First-principles data

According to DFT-HSE06, Al$_4$N$_3$P (No. 187) has a calculated minimum direct energy gap of 1.187 eV.

According to DFT-HSE06, ordered Sn$_{0.5}$Ge$_{0.5}$N (No. 160) has a calculated minimum direct energy gap of 2.149 eV.

At the HSE06@PBE level, GeBi2Sb2Te7 (P3m1) (remark: doubtful: the step to a band edge, which was taken from another method's bands, may not hold here) shows a calculated minimum direct energy gap of 0.464 eV.

According to HSE06@PBE, cubic Br$_3$CsSn (No. 221) (+2% uniaxial strain along [110]) has a calculated minimum direct energy gap of 1.217 eV.

At the DFT-PBEsol level, ordered Sn$_{0.2}$Si$_{0.8}$ (No. 160) (+2.4% biaxial strain in the (0001) plane, other dimensions held) (remark: doubtful: the gap is so narrow that the bands may be crossed or inverted) shows a calculated minimum direct energy gap of 0.082 eV.

At the PBE0@PBE level, AlGaInP$_3$ (No. 8) (+0.8% biaxial strain in the (100) plane) shows a calculated minimum direct energy gap of 3.007 eV.

In experiments on BN (hexagonal (layered), P63/mmc), the smallest direct gap is 6.42 eV (film, 300 K, photocurrent excitation spectroscopy). According to HSE06@PBE, h-BN (P63/mmc) (+3% biaxial strain in the (0001) plane, other dimensions held) has a calculated minimum direct energy gap of 4.567 eV.

In experiments on NSc (rock-salt, Fm-3m), the smallest direct gap is 2.1 eV. At the DFT-HSE06 level, h-NSc shows a calculated minimum direct energy gap of 2.288 eV.

At the DFT-PBE level, ordered PbZr$_{0.5}$Ti$_{0.5}$O$_3$ (No. 123) shows a calculated minimum direct energy gap of 1.661 eV.

At the GW (G0W0@PBE) level, ordered W$_{0.5}$Mo$_{0.5}$S$_{1.25}$Se$_{0.75}$ (No. 8) (+6.75% shear strain between [001] and [010]) shows a calculated minimum direct energy gap of 1.659 eV.

In experiments on unstrained O3SnZn (R-3), the band gap is 3.7 eV (powder, optical absorption). At the DFT-PBE level, O$_3$SnZn (No. 12) (+2% uniaxial strain along [010], other dimensions held) shows a calculated minimum direct energy gap of 0.654 eV.

At the DFT-PBEsol level, ordered In$_{0.5}$Al$_{1.5}$O$_3$ (No. 8) shows a calculated minimum direct energy gap of 3.205 eV.